Computed values

- ZrMn$_2$O$_6$ (P-31m), under an applied pressure of 10 GPa: SCAN+rVV10 (remark: not the ground state) max. atomic spin moment m$_s$ 2.677 μB
- ordered FrMnBr$_{0.5}$Cl$_{2.5}$ (Amm2): PBEsol+SOC (remark: not the ground state) max. atomic spin moment m$_s$ 4.420 μB, magnitude of the largest atomic orbital magnetic moment 0.003 μB
- chromium dioxide (Fm-3m), cell parameters taken from WO$_2$: WC max. atomic spin moment m$_s$ 2.194 μB
- silver ferrite (I-42d): AM05 max. atomic spin moment m$_s$ 3.499 μB
- barium monoferrite (BaFe$_2$S$_4$) (I4/m): DFT-PBEsol max. atomic spin moment m$_s$ 2.120 μB
- iron(III) niobate (Cmmm): DFT (r2SCAN) (remark: not the ground state) max. atomic spin moment m$_s$ 4.067 μB
- BaSr$_2$NiS$_2$O$_2$ (P1): GAM max. atomic spin moment m$_s$ 1.231 μB
- LaBiFe$_2$O$_6$ (R32): DFT (r2SCAN) max. atomic spin moment m$_s$ 4.061 μB, near-Fermi-level density of states (DOS, window half-width ≈ 0.4 eV) 0.182 states/eV per atom, degree of spin polarisation around E$_F$ -33.78 %
- CsLiMnTe2 (I-4m2), -1.6% biaxial strain in the (001) plane: DFT-PBEsol (remark: not the ground state) max. atomic spin moment m$_s$ 4.322 μB, strain-induced change in total energy 2.148 meV per atom, average in-plane stress (tensile positive) -0.706 GPa
- Gd2Si2O7 (C2/m), at 5 GPa: DD-r2SCANH max. atomic spin moment m$_s$ 6.946 μB
- CuCl3 (C2/m): DFT (LDA) (remark: not the ground state) max. atomic spin moment m$_s$ 0.659 μB
- TaIrCoAl (R3m), biaxially strained by -3% in the (110) plane: DFT (LDA) max. atomic spin moment m$_s$ 1.034 μB
- GeCu$_2$O$_4$ (Fddd), biaxially strained by +1% in the (110) plane: DFT (r2SCAN) max. atomic spin moment m$_s$ 0.685 μB, strain-induced change in total energy 1.112 meV per atom, average in-plane stress (tensile positive) 1.633 GPa [lab value: unstrained GeCu2O4 (I41/amd): ordered moment = 0.89 μB (for Cu, 2 K, neutron powder diffraction)]
- CsNdS2 (P63/mmc): hybrid DFT (HSE06) max. atomic spin moment m$_s$ 2.988 μB
- KCoO$_2$ (P4/nmm), under biaxial strain of +2% in the (001) plane, other dimensions fixed: DFT (LDA) (remark: not the ground state) max. atomic spin moment m$_s$ 2.827 μB
- Na$_2$MnSnS$_4$ (I-4), under biaxial strain of +3% in the (001) plane, other dimensions fixed: SCAN+rVV10 max. atomic spin moment m$_s$ 4.400 μB
- MoFe$_2$ScN (P4/mmm), cell parameters taken from MoFe$_2$GaN: hybrid DFT (HSE06) max. atomic spin moment m$_s$ 2.528 μB
- Ba$_2$IrNiO$_6$ (Fm-3m), biaxially strained by +3% in the (001) plane: r2SCAN+rVV10 max. atomic spin moment m$_s$ 1.753 μB, strain-induced change in total energy 15.66 meV per atom, average in-plane stress (tensile positive) 6.145 GPa
- ZnIrF$_6$ (R-3): DFT (r2SCAN) max. atomic spin moment m$_s$ 0.602 μB
- ZrV$_2$O$_4$ (Imma), cell parameters taken from TiV$_2$O$_4$: optPBE-vdW max. atomic spin moment m$_s$ 2.286 μB
- CuAgCoBr$_4$ (I-4), -1.5% [110] uniaxial strain: DFT-PBEsol max. atomic spin moment m$_s$ 2.280 μB, strain-induced change in total energy 0.316 meV per atom, applied uniaxial stress (σ > 0 for tension) -0.254 GPa
- NbCoPb (F-43m), on the lattice of NbIrPb: DFT (r2SCAN) max. atomic spin moment m$_s$ 0.000 μB
- VFeSb (P63/mmc), +1.5% uniaxial strain along [1-100]: WC (remark: doubtful) max. atomic spin moment m$_s$ 0.000 μB, degree of spin polarisation around E$_F$ 13.39 %
- copper(III) fluoride (C2/m): DFT (LDA) max. atomic spin moment m$_s$ 1.081 μB